According to DFT (PBEsol), monoclinic ordered Ga0.75Al0.25As0.75Sb0.25 (Cm, monoclinic) (under +3.6% shear between [010] and [100]) has an average nearest-neighbor distance ⟨d_NN⟩ of 2.470 Å, a minimum first-shell coordination distance d_min of As of 2.433 Å and a first-shell As bond distance (max.) of 2.497 Å. At the SCAN level, tetragonal palladium iridium germanide PdIrGe (P4/nmm, tetragonal) shows an electronic density of states near the Fermi level (within about 0.2 eV) of 0.578 states/eV per atom. At the HSE06@PBE level, orthorhombic ordered SrZr0.5Hf0.5O3 (Amm2, orthorhombic) shows a theoretical bandgap of 5.39 eV. At the DFT (PBEsol) level, tetragonal perovskite BTO (-3% (100) biaxial strain) shows a direction-averaged in-plane stress σ_ip (positive for tension) of -9.394 GPa. According to optB88-vdW, W2MoGeSi5 (Cm) (-3% uniaxial strain along [001]) has a theoretical bandgap of 0.00 eV. According to PET-OMAD-S (machine-learned potential), cubic Laves phase LaAl2 (Fd-3m) has a volume per atom of 21.6 Å^3/atom. At the optB88-vdW level, trigonal titanium tungsten molybdenum sulfide TiW2MoS8 (P3m1, trigonal) (+1.5% uniaxial deformation along [11-20]) shows an electronic density of states near the Fermi level (within about 0.4 eV) of 0.139 states/eV per atom, a strain energy E_s of 2.428 meV atom⁻¹ and a σ (uniaxial, tension positive) of 2.767 GPa. At the SevenNet-0 (machine-learned potential) level, hexagonal K3Br2I (P-6m2, hexagonal) shows a volume per atom of 41.9 Å^3/atom. According to r2SCAN meta-GGA, trigonal GeSi4C (P3m1, trigonal) has a volume per atom of 17.2 Å^3/atom. At the r2SCAN meta-GGA level, cubic intermetallic ThFe2 (Fd-3m, cubic) (in the unit cell of ThOs2) (remark: doubtful) shows a compression modulus of 69 GPa. At the r2SCAN+D3(BJ) level, trigonal sulfur (P3221, trigonal) shows a hole eff. mass (directional harmonic avg.) of 0.843 m_0. According to LDA (VWN), tetragonal BiSH (P4/nmm, tetragonal) has an effective mass of electrons of 0.15 m_0. At the r2SCAN meta-GGA level, tetragonal titanium niobium nitride TiNbN2 (P4/mmm, tetragonal) (+1.6% (110) biaxial strain) (remark: doubtful) shows a Fermi velocity averaged over the Fermi surface of 7.345 10⁵ m/s. According to r2SCAN meta-GGA, tetragonal potassium magnesium chromium fluoride K2MgCrF6 (I4/mmm, tetragonal) has a net magnetization of 0.40 μB/atom. At the PET-OMAD-S (machine-learned potential) level, tausonite (STO) (+1% (001) biaxial strain) shows a strain energy E_s of 2.617 meV atom⁻¹ and a direction-averaged in-plane stress σ_ip (positive for tension) of 3.497 GPa. According to GFN1-xTB (tight binding), an atomically thin sheet of ordered PtSe0.25S1.75 has a theoretical minimum direct band gap of 1.496 eV. At the optB88-vdW level, rock-salt HfN (Fm-3m) shows a stiffness matrix element C44 of 113.0 GPa, a Poisson's ratio (Voigt–Reuss–Hill average) of 0.263, a longitudinal sound velocity v_l (polycrystalline) of 5.903 km/s, a speed of sound (shear waves, polycrystal) of 3.349 km/s and an elastic-constant Debye temperature T_D of 490.9 K. Measurements on HfN (Fm-3m) find a C44 of 150 GPa (rock salt), a Poisson's ratio of 0.28 (sound velocity) and a Debye temperature of 291 K (NaCl type, 298 K, diffraction, X-ray Debye-Waller factors). According to DFT (PBE), hexagonal barium manganese sulfide BaMnS3 (P63/mmc, hexagonal) (without spin polarization) has a theoretical bandgap of 0.00 eV. At the DFT (PBEsol) level, orthorhombic iron manganese boride Fe3MnB2 (Fmm2, orthorhombic) shows a net magnetization of 0.91 μB/atom. At the DFT (PBE) level, rhombohedral calcium zinc telluride CaZnTe2 (R-3m, rhombohedral) shows a ΔH_f of -0.82 eV/atom. At the DFT (PBEsol) level, monoclinic titanium iridium silicide Ti3IrSi4 (Pm, monoclinic) shows a volume per atom of 14.1 Å^3/atom. At the DFT-LDA level, CaF2-type nickel disilicide (under +2.25% shear between [001] and [110]) (remark: without LO-TO splitting) shows a highest-frequency Γ mode without LO–TO splitting of 344 1/cm. According to r2SCAN meta-GGA, tetragonal tungsten nitride W4N3 (I4/mmm, tetragonal) (pressurized to 4 GPa) has a volume per atom of 11.0 Å^3/atom. According to DFT-LDA, orthorhombic intermetallic Au3Ag3Sn2 (Pmm2, orthorhombic) (pressurized to 10 GPa) has an electronic density of states near the Fermi level (within about 0.2 eV) of 0.302 states/eV per atom. According to LDA+SOC, tetragonal nickel selenide (P42/mmc, tetragonal) (uniaxial [001] strain of +3%, laterally clamped) has a theoretical bandgap of 0.00 eV. At the PET-OMat-S+D3(BJ) (machine-learned potential) level, Al3PAsSb (Cm) shows a ΔH_f of -0.32 eV/atom. According to WC, trigonal ordered InP0.5Sb0.5 (P3m1, trigonal) has a ΔH_f of -0.09 eV/atom. According to DFT-LDA, an atomically thin sheet of molybdenum rhenium selenide MoReSe4 (biaxial in-plane strain ε = -1%) has an electronic density of states near the Fermi level (within about 0.2 eV) of 0.386 states/eV per atom, a strain energy E_s of 2.735 meV atom⁻¹ and a mean in-plane stress (σ_xx + σ_yy)/2 (negative in compression) of -1.346 N/m. According to DFT (PBEsol), Pb2Ti4O9F2 (C2/m) has a minimum first-shell coordination distance d_min of F of 2.279 Å and a first-shell F bond distance (max.) of 2.559 Å. At the DFT (PBE) level, monoclinic SnPbGeSi3N8 (Pm, monoclinic) ((001)-plane biaxial strain: +2%, cell clamped out of plane) (remark: doubtful) shows a hole eff. mass (directional harmonic avg.) of 1.990 m_0. According to r2SCAN+rVV10, Al4PAs3 (Pc) has a theoretical bandgap of 1.71 eV. According to PET-OMat-S+D3(BJ) (machine-learned potential), triclinic ordered ZrBr2.5Cl1.5 (P1, triclinic) has a volume per atom of 30.9 Å^3/atom.